Calculated properties

* AgCrO3Rb in Pnma, orthorhombic: PBE+U maximum spin magnetic moment on a single atom 2.120 μ_B
* CaO7Si2V in Cmcm, orthorhombic: r²SCAN maximum spin magnetic moment on a single atom 1.050 μ_B
* FeLiY in Pnma, orthorhombic: PBE maximum spin magnetic moment on a single atom 2.440 μ_B
* MnNNaO4 in Pnma, orthorhombic: r²SCAN maximum spin magnetic moment on a single atom 4.540 μ_B
* Ba3Cr4O12Sr in Pmmm, orthorhombic: r²SCAN maximum spin magnetic moment on a single atom 2.310 μ_B
* RbFe2P6O18 in P-1: PBE+U maximum spin magnetic moment on a single atom 4.390 μ_B
* BiFeO3 in R3m, rhombohedral, at 2.5 gigapascals: r²SCAN (remark: doubtful) maximum spin magnetic moment on a single atom 3.685 μ_B; vs experiment: BiFeO3 (rhombohedrally distorted perovskite, R3c) at ambient pressure: ordered moment = 4.11 μB (single crystal, for Fe)
* AlF5Ni in C2/m, monoclinic, (001)-plane biaxial strain: -0.8%: PBEsol+U maximum spin magnetic moment on a single atom 1.804 μ_B, E(ε) − E(0) 1.344 meV/atom, average in-plane normal stress (+ tensile, − compressive) -2.372 GPa
* CdCl2-type Cl2Co, uniaxial [11-20] strain of +1.6%, laterally clamped: vdW-DF-C09 maximum spin magnetic moment on a single atom 2.468 μ_B, E(ε) − E(0) 0.705 meV/atom, axial stress under uniaxial loading (tensile positive) 0.727 GPa; vs experiment: unstrained Cl2Co (R-3m): ordered moment = 3.15 μB (for Co, 4.2 K)
* F6FeLiTl2 in Fm-3m, cubic: r²SCAN maximum spin magnetic moment on a single atom 4.270 μ_B
* Cl3CsTi in P63/mmc, hexagonal, (0001)-plane biaxial strain: -0.5%: PBE (remark: doubtful: the k-mesh, or the interpolation on it, may be too coarse) maximum spin magnetic moment on a single atom 0.895 μ_B
* MgMn7O12 in R-3, rhombohedral: r²SCAN maximum spin magnetic moment on a single atom 3.890 μ_B
* Cs2MnTe2 in Ibam, -1.5% uniaxial strain along [010]: r²SCAN maximum spin magnetic moment on a single atom 4.390 μ_B, E(ε) − E(0) 0.869 meV/atom, axial stress under uniaxial loading (tensile positive) -0.394 GPa
* cubic F3KMn: WC maximum spin magnetic moment on a single atom 4.267 μ_B; vs experiment: ordered moment = 5 μB (perovskite, for Mn)
* CrLiS2 in C2/m, monoclinic, (001)-plane biaxial strain: -1.6%: HSE06 maximum spin magnetic moment on a single atom 2.956 μ_B; vs experiment: unstrained CrLiS2 (P-3m1): ordered moment = 2.26 μB (for Cr, powder neutron diffraction)
* EuTiO3 in Pm-3m, +2% uniaxial strain along [110], other dimensions held: PBE maximum spin magnetic moment on a single atom 6.499 μ_B, E(ε) − E(0) 4.058 meV/atom, axial stress under uniaxial loading (tensile positive) 5.735 GPa
* B3C3Ce in R3m, rhombohedral, (0001)-plane biaxial strain: +3%: PBE maximum spin magnetic moment on a single atom 0.110 μ_B
* IrMn in P4/mmm, tetragonal: LAK (remark: doubtful) maximum spin magnetic moment on a single atom 3.245 μ_B
* Sr2CuTeO6 in I4/m: PBE+U+D3(BJ) maximum spin magnetic moment on a single atom 0.758 μ_B; vs experiment: ordered moment = 0.69 μB (tetragonal double perovskite, powder, for Cu, 1.5 K, neutron diffraction)
* CrFeO3 in R32, rhombohedral, (11-20)-plane biaxial strain: +1.5%: PBE maximum spin magnetic moment on a single atom 3.477 μ_B, E(ε) − E(0) 4.128 meV/atom, average in-plane normal stress (+ tensile, − compressive) 4.539 GPa
* CsVAs2Te7 in C2: HSE06 maximum spin magnetic moment on a single atom 1.943 μ_B
* Ag2MnN2 in P-3m1, trigonal: HSE06 maximum spin magnetic moment on a single atom 2.763 μ_B
* FeNaO6Y2 in R-3, rhombohedral, +3% [0001] uniaxial strain: HSE06 maximum spin magnetic moment on a single atom 2.717 μ_B
* MnBr2 in C2/m: r2SCAN+rVV10 maximum spin magnetic moment on a single atom 4.494 μ_B; vs experiment: MnBr2 (CdI2 type, P-3m1): ordered moment = 5 μB (for Mn)
* Ba3FeNb2O9 in C2/m, monoclinic: r²SCAN maximum spin magnetic moment on a single atom 3.700 μ_B
* CdF9Ni2Rb3 in P4/mmm, tetragonal: PBE+U maximum spin magnetic moment on a single atom 1.850 μ_B
* GdIn4Ir in P21/m, monoclinic: PBE+U maximum spin magnetic moment on a single atom 6.930 μ_B
* PdNiAg2 in Pmmm, spins ferromagnetic: rSCAN maximum spin magnetic moment on a single atom 0.595 μ_B
* AgVGe2O6 in C2/c: PBE+U maximum spin magnetic moment on a single atom 1.890 μ_B
* FeP2S6V in C2, monoclinic: r²SCAN maximum spin magnetic moment on a single atom 3.284 μ_B
* MnO6Sr2Ti in Fm-3m, cubic: r²SCAN (remark: not the ground state) maximum spin magnetic moment on a single atom 2.713 μ_B
* LuMn5Sn in Pnma, orthorhombic: PBE maximum spin magnetic moment on a single atom 2.610 μ_B